EV93 run on ordered In0.2Al0.8Sb (I-4m2) (remark: doubtful) finished: electron effective mass m* = 0.19 m_0
PBEsol run on MoPtNi2 (I-4m2) finished: mean density of states in a window of roughly ±0.2 eV centred on EF = 0.782 states/eV per atom, ⟨vF⟩ = 3.035 10⁵ m/s, Hill-averaged shear modulus GH = 109.2 GPa, Young's modulus (Voigt–Reuss–Hill average) = 289.4 GPa, single-crystal elastic constant C11 = 350.1 GPa, single-crystal elastic constant C12 = 244.9 GPa
LDA run on Ti6HfV2In3 (Cmmm) (remark: doubtful: it includes the strain energy of another functional's geometry) finished: formation energy per atom = -0.1 eV atom⁻¹
MS1 run on Sc2InAl2N5 (I4mm) finished: average volume per atom = 11 Å^3/atom
r2SCAN run on CdSnBiSb (I212121) finished: B0 = 39 GPa
SevenNet-0 (machine-learned potential) run on NbMo2CN2 (Amm2) (remark: without LO-TO splitting) finished: ω_max(Γ) = 575 1/cm
SevenNet-l3i5 (machine-learned potential) run on PbTe (P63/mmc), +1.6% uniaxial deformation along [11-20] (remark: without LO-TO splitting) finished: ω_max(Γ) = 97 1/cm; vs experiment: unstrained PbTe (rock salt, Fm-3m): highest zone-centre phonon = 18 cm⁻¹ (5 K, optical spectroscopy)
optB86b-vdW run on ZrPtS4 (Cm) finished: formation energy per atom = -0.9 eV atom⁻¹
HSE06 run on RhSn2 (I4/mcm) finished: average volume per atom = 19 Å^3/atom; vs experiment: volume = 19.37 Å³/atom (diffraction)
HSE06+BSE run on GeFBr (C2/m) finished: Eb^exc of the direct-exciton ground state = 0.522 eV, index of refraction n at a wavelength of 589 nm accounting for electron-hole attraction = 2.301
PET-OMat-S (machine-learned potential) run on Ti3RePd2 (P4/mmm) finished: single-crystal elastic constant C44 = 59.03 GPa, νH = 0.371, longitudinal wave speed cL in a polycrystal = 4.859 km/s, transverse wave speed cT in a polycrystalline solid = 2.197 km/s, Debye temperature derived from elastic moduli = 294.2 K
r²SCAN+SOC run on SrMg2PtIn (I4mm) finished: mean density of states in a window of roughly ±0.2 eV centred on EF = 0.501 states/eV per atom
HSE06 run on CaCu2SiS4 (I-42m), +1.6% uniaxial deformation along [100] (remark: without LO-TO splitting) finished: ω_max(Γ) = 525 1/cm
HSE06 run on Si5C3 (Amm2), external pressure of 8 GPa finished: mean density of states in a window of roughly ±0.2 eV centred on EF = 0.243 states/eV per atom
BEEF-vdW run on HfZrGa (P4/nmm) finished: formation energy per atom = -0.3 eV atom⁻¹
r2SCAN run on In2ScAlAs4 (R3m) finished: crystallographic density Dx = 4.623 g/cc, mean NN distance = 2.567 Å, lattice constant a = 4.230 Å, c-axis length = 41.80 Å, average of the 4 shortest interatomic distances from the Sc site = 2.620 Å
PBEsol run on alpha-B6O (remark: without LO-TO splitting) finished: ω_max(Γ) = 1149 1/cm
PET-OMAD-S (machine-learned potential) run on SrLaLiSSe2 (Cmcm) finished: B0 = 40 GPa
PBEsol run on NbVW (P-3m1), +1.8% [0001]/[1-100] shear strain finished: minimum optical phonon frequency ω_min at the Γ point (imaginary modes negative) = 133.7 1/cm
PBEsol run on MgBeC4 (Cmmm) finished: minimum optical phonon frequency ω_min at the Γ point (imaginary modes negative) = -373.0 1/cm, mean electronic dielectric constant ε∞ = 5.286, orientationally averaged refractive index in the long-wavelength limit = 2.299
r2SCAN run on Y2CN2O2 (P-3m1) finished: average volume per atom = 14 Å^3/atom
r2SCAN run on LiH (R3m), -3% equibiaxial strain in (0001) finished: relative change in the (0001) interplanar spacing = -0.575 %
LDA run on Sr2ZnSi3 (Cm) finished: mean density of states in a window of roughly ±0.2 eV centred on EF = 0.260 states/eV per atom
HISS run on CaAl2S4 (I422) finished: average volume per atom = 22 Å^3/atom
vdW-DF3-opt2 run on Ag2CdHfS2Te2 (Fmm2) finished: average volume per atom = 28 Å^3/atom
GFN1-xTB (tight binding) run on rhombohedral Bi2Te3 (R-3m), at 4.5 GPa finished: average volume per atom = 29 Å^3/atom; vs experiment: Bi2Te3 (R-3m) at ambient pressure: volume = 33.95 Å³/atom (diffraction)
r²SCAN+D4 run on Ga4AlN3As2 (Imm2) finished: mean density of states in a window of roughly ±0.2 eV centred on EF = 0.046 states/eV per atom
HSE06 run on CaMnCr4Se8 (F-43m), -1% uniaxial deformation along [111] finished: calculated VBM–CBM gap = 1.3 eV
r2SCAN run on CoNiO3 (R-3) finished: minimum optical phonon frequency ω_min at the Γ point (imaginary modes negative) = 223.4 1/cm
PBEsol run on CsBi2F7 (Cmmm), external pressure of 5 GPa finished: minimum optical phonon frequency ω_min at the Γ point (imaginary modes negative) = -103.4 1/cm, mean electronic dielectric constant ε∞ = 3.019, orientationally averaged refractive index in the long-wavelength limit = 1.738
MS1 run on MgMoO4 (I41/amd) finished: calculated minimum direct band gap = 4.009 eV; vs experiment: MgMoO4 (C2/m): optical gap = 4.97 eV (the energy at which the edge's Urbach tails converge, from 100 to 500 K, by optical absorption, on a single crystal)
PET-OMAD-S (machine-learned potential) run on θ-Al2O3 finished: average volume per atom = 9 Å^3/atom; vs experiment: volume = 9.37 Å³/atom (diffraction)